Q: What does DFT (PBEsol) give for Fe2As (P4/nmm)?
A: The volume per atom is 12 Å3/atom.
As measured, Fe2As (P4/nmm) has a volume of 13.10 Å³/atom (diffraction).